We ran r2SCAN on a (010)-oriented surface of Al2 As5 Ga1 In2 (No. 44) (film thickness 6.2 Å) and found that its IP is 5.2 eV. When a 2D slab of Sb2 Se3 (No. 14) (2 layers thick) is calculated with HSE06+D3(BJ), the IP is 5.7 eV. Experimentally, Sb2 Se3 (orthorhombic, Pbnm setting, Pnma) has an ionisation energy of 5.13 eV ((100) face, XPS valence band edge and secondary electron cut-off). We ran LAK on a (0001)-oriented surface of Bi2 Mg3 (No. 167) (film thickness 14.3 Å) and found that its IP is 5.0 eV. When a (100)-oriented surface of Cd1 Pb1 Sn1 Te3 (No. 44) (film thickness 8.8 Å) is calculated with PBEsol, the IP is 4.5 eV.